PBE run on zirconium nickel silicide (ZrNiSi2) (No. 31), under biaxial strain of +1.6% in the (001) plane finished: atomic volume = 14.8 Å³ per atom
PET-MAD-S 1.6 (machine-learned potential) run on intermetallic Au4SnBi (No. 146), at 8 GPa finished: atomic volume = 19.7 Å³ per atom
WC run on ScInGa2Se6 (R3) finished: atomic volume = 23.4 Å³ per atom
PBE run on N5TaTi2VZr (No. 44) finished: atomic volume = 10.3 Å³ per atom
PBEsol run on C8Si7Sn (No. 160) finished: atomic volume = 11.0 Å³ per atom
MACE-MPA-0+D3(BJ) (machine-learned potential) run on indium gallium selenide (InGaSe2) (No. 160) finished: atomic volume = 27.6 Å³ per atom
PET-OMat-S (machine-learned potential) run on FeO3P (No. 160), under biaxial strain of -1.5% in the (0001) plane finished: atomic volume = 13.4 Å³ per atom
PBEsol run on antiperovskite CCo3Mg (No. 221) finished: atomic volume = 10.4 Å³ per atom
PBE+D3(BJ) run on 1T-iridium ditelluride, under biaxial strain of +2% in the (0001) plane finished: atomic volume = 24.2 Å³ per atom; vs experimental value: unstrained IrTe2 (C2): volume 23.77 Å³/atom (100 K, diffraction)
PET-MAD-S 1.6 (machine-learned potential) run on Ga2PSb (No. 160) finished: atomic volume = 24.4 Å³ per atom
PBE run on K4Sb2O5 (Amm2) finished: atomic volume = 21.7 Å³ per atom
Tersoff (force field) run on silicon dioxide (SiO2) (No. 5), under biaxial strain of +1% in the (001) plane finished: atomic volume = 18.9 Å³ per atom; vs experimental value: unstrained SiO2 (P3221): volume 13.03 Å³/atom (diffraction)
PET-OMat-S (machine-learned potential) run on C3Ge5Si8 (No. 6), at 4 GPa finished: atomic volume = 16.8 Å³ per atom
PBE+D3(BJ) run on defect chalcopyrite Al2CdTe4 (No. 82) finished: atomic volume = 32.0 Å³ per atom
r2SCAN run on niobium molybdenum nitride (Nb2MoN3) (No. 187) finished: atomic volume = 10.5 Å³ per atom
rev-vdW-DF2 run on tin cadmium sulfide (SnCdS2) (No. 99) finished: atomic volume = 24.4 Å³ per atom